Task: estimate the r2SCAN result for a substitutional O impurity at the B site (site 1 of 4) in B6FeNi5 (space group Amm2) (on 1 of 18 sublattice sites).
Answer: density of states within about 0.4 eV of the Fermi level 0.353 states/eV per atom, spin polarisation near the Fermi level -6.26 %, net spin moment of the cell 4.96 μB and largest spin moment on one atom 1.792 μB

Task: estimate the r2SCAN result for a substitutional Cl impurity at the S site in AuCu2GaS4 (space group I-42m) (on 1 of 16 sublattice sites).
Answer: lattice constant a 5.442 Å, lattice constant c 10.46 Å, mean distance from the doped site to its 4 nearest neighbours 2.643 Å and change in volume per atom 1.315 %

Task: estimate the r2SCAN+D3(BJ)-ATM result for Sc4IrCu2Zn (space group R-3m).
Answer: formation energy -0.57 eV per atom

Q: What does MACE-MPA-0 (machine-learned potential) give for Al5Cu3Ni2 (space group Cm)?
A: The volume is 13.5 Å³ per atom.

Q: What does r2SCAN+SOC give for Sc substituting for In (site 2 of 3) in InGaN2 (space group Pm) (1 in 6) (remark: doubtful: it includes the strain energy of another functional's geometry)?
A: The substitution energy is -3.45 eV.

Task: estimate the r2SCAN result for Fe5NiPdPt3 (space group P4mm).
Answer: net magnetic moment 1.78 μB per atom

Q: What does BEEF-vdW give for the (001) surface of Ba2IrO3 (space group Immm) (13.3 Å film)?
A: The work function is 1.88 eV.

Task: estimate the r2SCAN result for a neutral Mg-on-Sc antisite in HfMgSc2 (space group P4/mmm) (relative to the pure elements, supercell of 48 atoms).
Answer: formation energy 0.10 eV

Task: estimate the rev-vdW-DF2 result for MoO3-II (space group P21/m).
Answer: volume 12.8 Å³ per atom
As measured, MoO3 (Pnma) has a volume of 12.69 Å³/atom (diffraction).

Task: estimate the r2SCAN result for the (110) surface of RhCo (space group P4/mmm) (9.2 Å film).
Answer: mean distance to the nearest neighbour 2.552 Å, distance between the film's outermost nuclei 7.572 Å and shortest distance between two atoms 2.515 Å

Q: What does HSE06 give for a substitutional Zn impurity at the Ca site in CaO6SnY2 (space group R3) (on 1 of 4 sublattice sites)?
A: The calculated widest gap near the Fermi level is 5.115 eV and the calculated gap between filled and empty levels is 5.115 eV.

Task: estimate the LDA result for a neutral Pd-site vacancy (12-fold site) in B2CaPd8Y (space group P-31m) (relative to the pure elements, supercell of 36 atoms) (remark: doubtful: it includes the strain energy of another functional's geometry).
Answer: formation energy 2.00 eV

Task: estimate the r2SCAN result for a neutral Mg-site vacancy in La2MgSi2 (space group P4/mbm) (simulation box of 30 atoms).
Answer: mean outward shift of the defect site's first shell of neighbours 0.105 Å and largest shift of a host atom 0.110 Å

Task: estimate the r2SCAN+D3(BJ)-ATM result for a substitutional La impurity at the Sc site in Cu2O4Sc (space group C2/c) (on 1 of 4 sublattice sites) (remark: doubtful: it includes the strain energy of another functional's geometry).
Answer: substitution energy 0.02 eV

Q: What does r2SCAN+SOC give for the (10-11) surface of Nb6Cu7 (space group R-3m) (12.6 Å film)?
A: The work function is 3.94 eV.

Q: What does PBEsol+DMFT give for Mn substituting for Mo in RbMo3S3 (space group P63/m) (8.33% Mn)?
A: The largest lasting moment of a d shell in the paramagnet is 1.890 μB and the largest instantaneous moment of a d shell is 2.506 μB.

Q: What does PBEsol give for TiPt3Si3Ge (space group Pm)?
A: The density of states within about 0.4 eV of the Fermi level is 0.510 states/eV per atom.

Task: estimate the MACE-MPA-0 (machine-learned potential) result for Al3FeTi2 (space group P6_3/mmc).
Answer: volume 15.0 Å³ per atom

Task: estimate the HSEsol result for the rutile-type calcium chloride (101) surface (t_film = 10.4 Å).
Answer: ionization potential 8.14 eV

Task: estimate the SG4 result for the (100) surface of Zn2CdTe3 (space group Cmc21) (13.1 Å film).
Answer: ionization potential 5.22 eV

Q: What does PET-OMat-S (machine-learned potential) give for a neutral Sc-on-Al antisite (next to 3 Al, 12 Fe and 1 Sc) in Al3Fe8Sc (space group P3m1) (relative to the pure elements, supercell of 36 atoms)?
A: The formation energy is -0.38 eV.

Task: estimate the LDA result for Ag2TeI6 (space group R-3).
Answer: hole mass (harmonic mean over directions) 0.776 m_e

Task: estimate the LDA result for a substitutional Cr impurity at the Al site in beta-aluminum titanate (space group Cmcm) (12.5% Cr-doped) (remark: doubtful).
Answer: calculated widest gap near the Fermi level 1.505 eV

Task: estimate the PBEsol result for a substitutional Sn impurity at the Sb site in SbSc2Se (space group P-6m2) (on 1 of 12 sublattice sites).
Answer: substitution energy 0.86 eV

Task: estimate the r2SCAN result for the CdPb2SnTe4 (11-20) surface (space group R3m) (t_film = 8.9 Å).
Answer: calculated smallest direct gap 0.989 eV

Task: estimate the HSE06 result for a substitutional W impurity at the Mo site in CMoTi (space group I4_1md) (on 1 of 10 sublattice sites).
Answer: density of states within about 0.4 eV of the Fermi level 0.463 states/eV per atom

Q: What does mBEEF give for a neutral Ge-on-Pd antisite (next to 4 Ge, 4 Ni, 4 Pd and 1 Si) in ordered PdNiGe0.5Si0.5 (space group P4mm) (relative to the pure elements, supercell of 24 atoms) (remark: doubtful: it includes the strain energy of another functional's geometry)?
A: The formation energy is 2.85 eV.

Task: estimate the SevenNet-l3i5 (machine-learned potential) result for the AgAsNa2S4 (100) surface (space group I-4) (t_film = 10.5 Å).
Answer: surface energy 0.14 J/m²

Q: What does HSE06 give for the (10-11) surface plane of indium(III) telluride (In2Te3) (space group R-3c) (t_film = 9.2 Å)?
A: The calculated smallest direct gap is 1.186 eV.
Experimentally, bulk In2Te3 (F-43m) has a smallest direct gap of 1.14 eV (298 K).

Q: What does EV93 give for a substitutional Au impurity at the Pd site (next to 8 Fe and 4 Pd) in Fe2Mn3Ni3Pd2 (space group P4mm) (12.5% Au-doped)?
A: The density of states within about 0.4 eV of the Fermi level is 0.674 states/eV per atom, the spin polarisation near the Fermi level is -52.33 %, the net spin moment of the cell is 78.5 μB and the largest spin moment on one atom is 3.660 μB.

Q: What does HSE06 give for Lu substituting for Sc in CsSc2F7 (space group Cmmm) (1 in 8)?
A: The lattice constant a is 6.584 Å, the lattice constant b is 11.20 Å, the lattice constant c is 4.146 Å, the mean distance from the doped site to its 7 nearest neighbours is 2.186 Å and the change in volume per atom is 1.776 %.

Q: What does HSE06 give for the In2LaYZn2 (11-20) surface (space group P-3m1) (t_film = 7.0 Å) (remark: doubtful: it includes the strain energy of another functional's geometry)?
A: The surface energy is 1.17 J/m².